Calculated properties

compound  space group  system  method  remark  result  measured
Be2MoO4  Pnma  -  DFT (r2SCAN)  -  ρ_calc 4.30 g/cm3; energy relative to competing phases 344 meV atom⁻¹; cohesive energy (E_coh) 5.78 eV atom⁻¹  -
HfN4Zr2 (001)  C2/m  -  DFT (r2SCAN)  may be polar  surface energy per unit area 1.77 J/m2  -
Al3AsSSe2  Cm  temperature: 300  Boltzmann equation in PET-MAD, on a structure that the potential relaxed and DFT didn't  -  off-diagonal fraction κ_OD/κ_L at 300 K (phonon Boltzmann transport, MLFF) 0.46 %; relative contribution of four-phonon processes to the scattering of heat-carrying modes at 300 K, from the Boltzmann transport equation with a machine-learned potential 9.3 %; thermal-conductivity-weighted median phonon mean free path at 300 K from the BTE with a machine-learning interatomic potential 113.4 nm; lattice thermal conductivity along the a axis at 300 K from the Boltzmann transport equation with a machine learning interatomic potential 13.60 W/mK; phononic thermal conductivity κ_ph parallel to the crystallographic b axis at 300 K from the BTE with a machine learning potential (MLP) 20.11 W/mK; lattice thermal conductivity along [001] at 300 K obtained by solving the BTE with MLIP force constants 10.65 W/mK  -
Cu9LaZn4  I4/mcm  -  phonons alone in r²SCAN, at 300 K  -  r2SCAN electron mean free path at 300 K 5.6 nm  -
Cd2Cs2Te3  I4/m  -  r²SCAN+rVV10  -  cell volume per atom 46.1 Å³ per atom  -
Fe3MgNa4O16P4  P-1  -  r²SCAN+U  -  ρ_calc 3.58 g/cm3; energy relative to competing phases 0 meV atom⁻¹  -
Ca3Sb2  Pnma  temperature: 900, bands: hse06, carriers: holes, doping: 19  perturbation theory (r²SCAN)  -  high-frequency dielectric constant used as input to AMSET 8.9  -
BIr3LaSi  P-6m2  -  DFT (r2SCAN)  -  heat of formation -0.80 eV atom⁻¹  -
GdAlNb2O6  C2/m  U: 5, valence: 3  r²SCAN+U, with Gd³⁺ and U = 5 eV  -  r2SCAN+U bandgap with 4f electrons treated as valence 1.86 eV  -
Bi3Ho8O8Te  P4/mmm  -  DFT (r2SCAN)  -  cell volume per atom 19.5 Å³ per atom  -
DyInPt  P-62m  -  DFT (r2SCAN)  -  elastic shear modulus 36 GPa; Young modulus 97 GPa  -
H4LiPd3 (021)  Pbam  -  DFT (r2SCAN)  -  surface energy per unit area 0.93 J/m2  -
Si3Te2O12  R-3  -  DFT (r2SCAN)  -  heat of formation -2.00 eV atom⁻¹  -
TlCuHfS3  Pnma  -  phonons at Γ and the response to a field (r²SCAN)  -  static dielectric constant ε_s (AMSET input) 23.1; effective polar-optical-phonon (POP) energy 21 meV  -
Nb2O7Sr2  Ima2  -  a learned potential, harmonic, on a structure that the potential relaxed and DFT didn't  -  lowest zone-center optical phonon frequency (MLIP, imaginary shown as negative) 55 cm^-1; highest zone-centre mode wavenumber from an ML force field neglecting LO/TO splitting 889 cm^-1; minimum phonon frequency over cell-doubling q-points with a machine-learned interatomic potential (negative values denote imaginary frequencies) 52 cm^-1; frequency of the most unstable phonon mode with a machine-learned interatomic potential (negative, or 0 if all modes are stable) 0 cm^-1; phonon ω_max (MLIP) 918 cm^-1; mean phonon frequency ⟨ω⟩ (MLIP) 337 cm^-1  Nb2O7Sr2 (Cmc21): highest zone-centre phonon = 864.9 cm⁻¹ (300 K, Raman scattering)
AlLiSb2Sr (21-1)  P2/m  -  DFT (r2SCAN)  -  surface energy per unit area 0.51 J/m2  -